Simulation summary

With DFT-r2SCAN, we obtain for the (112) surface of Pt5InP [P4/mmm] a surface formation energy of 1.43 J m⁻². With DFT-r2SCAN, we obtain for rock-salt ThP a formation enthalpy of -1.74 eV/atom. Experiment gives it a formation enthalpy of -83.2 kcal/mol (single crystal, 298 K). With our DFT code (r2SCAN), we obtain for Ge:Ga (N_Ga = 10^19.75 cm⁻³, T_growth = 750 °C) (remark: an upper limit) a decimal logarithm of the compensation charge density in cm⁻³ of 12. With r2SCAN+rVV10, we obtain for Ca3LaBi3 [R3c] a formation enthalpy of -1.15 eV/atom. Calculations on the (001) surface of Ba2Pb2Ti3O10 [C2] with r2SCAN+rVV10 yield an ionization potential of 5.31 eV. With our DFT code (PBEsol), we obtain for InSe: monolayer InSe with 2 O and 1 H added, and 1 In and 1 Se removed, structure 5daa6f an E − E_initial of -2.90 eV. With our DFT code (r2SCAN), we obtain for AlSb with 28% GaSb, doped with 10^20.7 cm⁻³ Zn, grown at 700 °C with anion share 0.7 and 10^−1 bar of hydrogen, annealed at 450 °C a log₁₀(p/cm⁻³) of 20.70. With DFT-r2SCAN, we obtain for ScIrGa3 [Pm-3m] a magnetic moment per atom of 0.00 μB per atom. With our DFT code (PBEsol), we obtain for Si: silicon with 2 B added and 3 Si removed, in charge state −2, structure ebc967 an E − E_initial of -0.37 eV. Calculations on Au2CuAl [Fm-3m] with DFT-r2SCAN yield a volume per atom of 15.1 A^3/atom. With HSE06, with the vacuum from r2SCAN+rVV10, we obtain for the (010) surface of TlBiO2(NO3)2 [P2221] a HSE06 ionisation potential (IP) of 9.09 eV and a HSE06 electron affinity of 6.48 eV. With VASP (PBEsol), we obtain for germanium doped with 10^20.5 gallium atoms/cm³ and 10^20.1 antimony atoms/cm³ at a growth temperature of 900 °C an acceptor ionization energy EA of 0.00790 eV and a common logarithm of the solubility per cubic centimeter of 21.01. Calculations on Ba2Bi3 [Immm] with DFT-PBE yield a calculated energy band gap of 0.00 eV. As measured, Ba2Bi3 (Immm) has a band gap of 0 eV (a metal, no gap). Calculations on trigonal Li2ZrF6 with r2SCAN+rVV10 yield a calculated density of 3.75 g/cm^3, an E_hull (compound itself excluded from the hull) of 6 meV/atom and a cohesive energy per atom of 5.32 eV/atom. Calculations on NaAlF4 [C2] with DFT-r2SCAN yield a formation enthalpy of -3.58 eV/atom. With r2SCAN+rVV10, we obtain for BaGa2SiTe6 [C2] (no spin) a volume per atom of 35.1 A^3/atom.